Q: What does DFT-PBE give for Ni5Al3Si2 (P4/mmm)?
A: The modulus of elasticity in shear is 62.8 GPa and the Young modulus is 168 GPa.

Task: estimate the DFT-r2SCAN result for orthorhombic lithium tin selenide Li2SnSe3 (Imm2).
Answer: clamped-ion permittivity ε_∞ computed with the r2SCAN functional 5.30

Q: What does r²SCANh give for rhombohedral lanthanum lutetium hafnium oxide La5Lu3Hf8O28 (R32)?
A: The calculated minimum vertical gap between the valence and conduction bands is 5.32 eV, the calculated electronic band gap E_g with SOC included is 5.24 eV, the volumetric mass density is 8.52 g/cc and the signed distance to the hull of all other phases (positive above) is 33 meV per atom.

Q: What does DFT-r2SCAN give for monoclinic Ca2BN2I (C2/m)?
A: The magnetic moment is 0.00 Bohr magnetons per atom.

Task: estimate the DFT-r2SCAN result for tetragonal BaCuGe2O6 (P-4).
Answer: formation enthalpy -1.89 eV/atom

Q: What does DFT-r2SCAN give for cubic ruthenium vanadium selenide RuVSe (F-43m)?
A: The formation enthalpy is -0.22 eV/atom.

Q: What does DFT-r2SCAN give for monoclinic protactinium manganese silicide PaMnSi2 (C2/m)?
A: The volumetric mass density is 8.39 g/cc, the signed distance to the hull of all other phases (positive above) is 55 meV per atom and the atomisation energy per atom is 5.22 eV/atom.

Task: estimate the a learned potential, on a structure that the potential relaxed and DFT didn't result for monoclinic holmium nickel boride Ho5Ni3B (C2/m).
Answer: volume after relaxation with a machine-learning interatomic potential instead of DFT 19.93 Å3/atom, E_f (MLIP energy and geometry, not DFT-relaxed) -0.320 eV/atom and ΔE_MLIP vs. competing phases (MLIP-relaxed, not DFT-relaxed) 96 meV per atom

As measured, LuTaO4 (P2/c) has a volume of 11.92 Å³/atom (diffraction).
Q: What does r²SCANh give for orthorhombic lutetium tantalum oxide LuTaO4 (P2_12_12)?
A: The V/N is 12.5 Å3/atom.

Task: estimate the r²SCAN+U result for BaNi2(AsO4)2 (R-3).
Answer: magnetic moment 0.00 Bohr magnetons per atom

Task: estimate the r²SCANh result for tetragonal lithium zinc oxide Li2ZnO2 (I-42d).
Answer: V/N 10.2 Å3/atom

Q: What does DFT-HSE06 give for hexagonal beryllium nitride BeN2 (P6_3/m)?
A: The calculated bandgap energy is 1.77 eV.

Q: What does r²SCAN+rVV10 give for tetragonal Mn-Ni-Pd compound Mn2Ni5Pd (I4/mmm)?
A: The V/N is 11.7 Å3/atom.

Task: estimate the r²SCAN+U result for orthorhombic rubidium chromium fluoride RbCr2F6 (P2_12_12_1).
Answer: calculated minimum vertical gap between the valence and conduction bands 1.89 eV

Task: estimate the r²SCAN+rVV10 result for cubic uranium bismuth nitride U3BiN (Pm-3m).
Answer: volumetric mass density 13.69 g/cc, signed distance to the hull of all other phases (positive above) 199 meV per atom, atomisation energy per atom 5.65 eV/atom and density of states at the Fermi level 1.12 per eV per atom

Q: What does DFT-r2SCAN give for Nb3Ge2 (P4/mbm)?
A: The volumetric mass density is 8.41 g/cc, the signed distance to the hull of all other phases (positive above) is 35 meV per atom, the atomisation energy per atom is 5.90 eV/atom and the density of states at the Fermi level is 0.61 per eV per atom.

Q: What does r²SCAN+U+rVV10 give for orthorhombic cesium manganese fluoride Cs2MnF5 (Cmc2_1)?
A: The V/N is 21.0 Å3/atom.

Task: estimate the DFT-r2SCAN result for tetragonal Pt-Mn-Al compound Pt2MnAl (P4/mmm).
Answer: calculated bandgap energy 0.00 eV

Task: estimate the DFT-r2SCAN result for Sr(BrO3)2 (Fdd2).
Answer: volumetric mass density 3.90 g/cc, signed distance to the hull of all other phases (positive above) 100 meV per atom and atomisation energy per atom 3.11 eV/atom

Q: What does DFT-PBE give for orthorhombic AcOI (Pnma)?
A: The calculated bandgap energy is 3.66 eV.

Q: What does DD-r²SCANH with spin-orbit coupling give for Nb2Br7Cl (Cc)?
A: The calculated bandgap energy is 1.61 eV.

Q: What does r²SCAN+rVV10 give for tetragonal K2SnSiTe4 (I-42m)?
A: The magnetic moment is 0.00 Bohr magnetons per atom.

Q: What does DFT-r2SCAN give for orthorhombic tantalum cobalt silicide TaCoSi (Cmcm) (nonmagnetic calculation)?
A: The bulk modulus is 262 GPa.

In experiments on Cs2O (R-3m), the smallest direct gap is 2.2 eV (powder, 4.2 K, optical absorption).
Task: estimate the DFT-HSE06 result for cubic cesium oxide Cs2O (Fm-3m).
Answer: calculated minimum vertical gap between the valence and conduction bands 2.96 eV